Computed values

Nb₆VAl in Cmmm by r2SCAN meta-GGA => calculated band gap 0.00 eV
Zn₃CdAs₄O₁₄ in P1 by WC => calculated band gap 2.02 eV
Sc₅Al₂N₇ in R3̄m, +1.5% equibiaxial strain in (0001), other strain components zero by HISS => calculated band gap 1.91 eV
ZrGaAl in P4/nmm by HSE06 hybrid DFT => calculated band gap 0.00 eV
Ta2W3CN4 in P-6m2 by HSE06 hybrid DFT => calculated band gap 0.00 eV
MgNiSc₂ in P4/mmm by BEEF-vdW => calculated band gap 0.00 eV
Sc3AsS2 in P-3m1 by LDA+SOC => calculated band gap 0.00 eV
Ga₄PN₃ in P6₃mc by GW (G₀W₀@r2SCAN) => calculated band gap 1.92 eV
LuCoIrGe₂ in I4̄m2, ε_biax = +0.75% in the (001) plane by HSE06 hybrid DFT => calculated band gap 0.00 eV
InTeS in Cmcm, at 3 GPa by r2SCAN meta-GGA => calculated band gap 0.00 eV
MgCdZnWO₆ in R3 by HSE06 hybrid DFT => calculated band gap 4.24 eV
Hf2S3Se in Pm, -2.25% biaxial strain in the (100) plane, other dimensions held by HSE06+D3 => calculated band gap 1.17 eV
ScCuSn in P6₃mc by HSE06 hybrid DFT => calculated band gap 0.00 eV
MgTe in F-43m, -1% biaxial strain in the (111) plane by r2SCAN meta-GGA => calculated band gap 3.11 eV; vs expt.: unstrained MgTe (F-43m): band gap = 3.6 eV
Cd2Zn4S2TeSe3 in C2, on the lattice of Mg2Zn4S2TeSe3 by HSE06 hybrid DFT => calculated band gap 2.06 eV
La2AlInO6 in R-3 by HSE06 hybrid DFT => calculated band gap 5.88 eV
MoNiAl₂ in Fm3̄m by HSE06 hybrid DFT => calculated band gap 0.00 eV
Li2Cd2PAs in R3m by PBEsol0 => calculated band gap 1.51 eV
CsSbBr₆ in R3̄ by HSE06 hybrid DFT => calculated band gap 2.14 eV
RbKAu₂SeS in Amm2, ε_biax = +0.5% in the (001) plane by r2SCAN+SOC => calculated band gap 2.15 eV
Ta₃Tl in P4/mmm, P = 4.5 GPa by GW (G₀W₀@PBEsol) => calculated band gap 0.00 eV
BaGeO₃ in R3̄ by HSE06 hybrid DFT => calculated band gap 5.09 eV
TaNbW2C2 in Pm by HSE06 hybrid DFT => calculated band gap 0.00 eV
zinc blende InN, uniaxial strain ε = +1% along [110] by WC => calculated band gap 0.00 eV; vs expt.: unstrained InN (zincblende, F-43m): band gap = 0.61 eV (direct)
ScSbSe₃ in P2₁/m, uniaxial strain ε = -2% along [100] by HSE06+D3(BJ) => calculated band gap 1.01 eV
BaTiO₃ in R3̄ by HSE06 hybrid DFT => calculated band gap 5.27 eV; vs expt.: BaTiO3 (P4mm): band gap = 3.2 eV (undoped)
InAlPAs in P4̄m2 by DFT-LDA => calculated band gap 1.15 eV
BaCN₂ in R3̄m, ε_biax = +0.5% in the (0001) plane by HSE06 hybrid DFT => calculated band gap 4.00 eV
NaCdP in P6₃/mmc by PBEsol+D3(BJ) (remark: doubtful: it relaxed to a cell whose proportions differ from the given one's by over 8%) => calculated band gap 0.54 eV
ZnAl₂Se₄ in I4̄2m by GW (G₀W₀@PBEsol) => calculated band gap 3.31 eV; vs expt.: ZnAl2Se4 (I-4): band gap = 3.52 eV (13 K, optical energy gap)
Ag₂ZnI₄ in P4̄2m by TM => calculated band gap 2.10 eV
BaZrF₆ in Fm3̄m by GW (G₀W₀@r2SCAN) => calculated band gap 10.68 eV